Calculated properties

At the r2SCAN level, LaRu2P2 (I4/mmm) shows a density of 7.53 g/cc, a decomposition energy ΔE_d (compound minus competing phases) of -87 meV/atom, an atomisation energy per atom of 5.81 eV per atom and a total density of states (TDOS) at E_F of 0.54 per eV per atom. At the HSE06 level, TlAlO2 (I-42d) shows a calculated band gap of 3.66 eV. According to r²SCAN+rVV10, K2Ag3BH4 (P3m1) has an E_form of -0.22 eV per atom. According to r²SCAN+rVV10, ThAuSi (P-6m2) has a density of 11.48 g/cc, a decomposition energy ΔE_d (compound minus competing phases) of -23 meV/atom, an atomisation energy per atom of 5.84 eV per atom and a total density of states (TDOS) at E_F of 0.77 per eV per atom. According to PBEsol, Hf3Ir (I-42m) has a magnetic moment of 0.00 Bohr magnetons per atom. As measured, LiZnN (F-43m) has a band gap of 1.91 eV (at an unstated temperature) and a density of 4.61 g/cm³ (antifluorite type). At the HSE06 level, LiZnN (F-43m) shows a calculated E_g^dir of 1.89 eV, a density of 4.97 g/cc and a decomposition energy ΔE_d (compound minus competing phases) of -72 meV/atom. At the r2SCAN level, YB2C2 (Pbcn) shows an E_form of -0.41 eV per atom. At the r²SCAN+D4 level, PtBr2 (platinum(II) bromide) (Pnnm) shows a DOS effective mass of electrons m_de of 1.60 m_0, a minimum energy separation to the next conduction band for states near the CBM of 0.46 eV, an electron effective mass in the lightest direction of 0.34 m_0, a m*_e along the heaviest axis of 4.21 m_0, an interband spacing to the next-higher band at the electron band edge of 0.74 eV and a density of states effective mass of holes m_dh of 1.97 m_0. At the r2SCAN level, HoO(IO3) (Pca21) shows a r2SCAN high-frequency relative permittivity of 4.34. According to HSE06, RbBrF4 (rubidium tetrafluorobromate) (I4/mcm) has a calculated band gap of 5.16 eV. At the HSE06 level, LiAc2O2(PO4) (P2/c) shows a calculated E_g^dir of 6.17 eV. At the r2SCAN level, LiZnP (lithium zinc phosphide) (F-43m) shows an effective hole mass m_h* along the direction of largest mass of 0.38 m_0, a separation ΔE between the top valence band and the next lower band at the hole band edge of 0.00 eV, a minimum energy separation to the next conduction band for states near the CBM of 1.12 eV, a closest approach in energy of the top valence band to the next lower band around the VBM of 0.00 eV and an average effective mass of the heavier carrier of 0.38 m_0. According to anisotropic Eliashberg theory in PBEsol, Li2ZnB2 (R-3m) has a superconducting transition temperature from anisotropic Eliashberg theory of 19.2 K. According to r2SCAN, Ni2CuCdN (P4/mmm) has a density of 8.91 g/cc, a decomposition energy ΔE_d (compound minus competing phases) of 61 meV/atom, an atomisation energy per atom of 3.82 eV per atom and a total density of states (TDOS) at E_F of 0.28 per eV per atom. According to r²SCAN+rVV10, GeSbAsSe4 (R3m) has an atomic volume of 24.1 Å3/atom. According to r2SCAN, Hf3TiC3N (Pm-3m) has a density of 11.21 g/cc, an atomisation energy per atom of 7.72 eV per atom and a total density of states (TDOS) at E_F of 0.18 per eV per atom. At the r2SCAN level, CeOsPN (P4/nmm) shows an atomic volume of 15.7 Å3/atom. At the r2SCAN level, Zn2BeWN4 (Pc) shows an E_form of -0.60 eV per atom. According to r²SCAN with spin-orbit coupling, Tl3VO4 (I-43m) has a VBM spin splitting (r2SCAN) of 0.000 meV, a conduction-band split-off energy (r2SCAN) of 0.428 eV, a CBM spin splitting (r2SCAN) of 0.000 meV, a CBM Rashba splitting parameter calculated with r²SCAN of 0.00 eV Å and a ΔE_valley (VBM, r2SCAN) of 0.000 meV. According to r2SCAN, Ca4AgSi4 (Immm) has a density of 3.07 g/cc, a decomposition energy ΔE_d (compound minus competing phases) of 52 meV/atom, an atomisation energy per atom of 3.83 eV per atom and a total density of states (TDOS) at E_F of 0.35 per eV per atom. According to r²SCAN+rVV10, Cs2PdP2 (Cmcm) has an atomic volume of 31.2 Å3/atom. At the r2SCAN level, CsTaWO6 (Ima2) shows an E_form of -2.73 eV per atom. According to r²SCAN+rVV10, Na2CdCl4 (Pbam) has a density of 3.10 g/cc, a decomposition energy ΔE_d (compound minus competing phases) of 3 meV/atom and an atomisation energy per atom of 3.10 eV per atom. At the r2SCAN level, Li2SrMg2Pt (P-3m1) shows an atomic volume of 24.0 Å3/atom. In the lab, HfO2 (monoclinic, P21/c) shows a cohesive energy of 7.81 eV per atom (atomization enthalpy at 298 K, thermochemical cycle). In the lab, HfO2 (phase not stated) shows a density of 10.108 g/cm³ (X-ray diffraction). According to r2SCAN, HfO2 (hafnia) (Pnma) has a density of 8.29 g/cc, a decomposition energy ΔE_d (compound minus competing phases) of 136 meV/atom and an atomisation energy per atom of 7.68 eV per atom. At the r²SCAN+D4 level, Hg2Br (C2/m) shows a m_e* of 0.18 m_0. At the r2SCAN level, Ba2HfSe4 (I4/mmm) shows an atomic volume of 31.3 Å3/atom. According to r2SCAN, Ca3In2N4 (C2/c) has a high-frequency dielectric constant of 6.47, a lowest zone-center optical phonon frequency of 57 cm⁻¹, a highest Γ-point phonon frequency including LO–TO splitting of 652 cm⁻¹ and an average frequency of the IR-active modes of 130 cm⁻¹. At the r²SCAN, averaged at 300 K level, BaSrS2 (R-3m) shows an average hole effective mass of 0.99 m_0. According to r²SCAN+rVV10, RbSnIBr2 (P4/mbm) has a magnetic moment of 0.00 Bohr magnetons per atom. At the r2SCAN level, HgIn (R-3m) shows a density of 10.16 g/cc, an atomisation energy per atom of 1.45 eV per atom and a total density of states (TDOS) at E_F of 0.43 per eV per atom. At the r2SCAN level, SrGaGeH (P3m1) shows a magnetic moment of 0.00 Bohr magnetons per atom.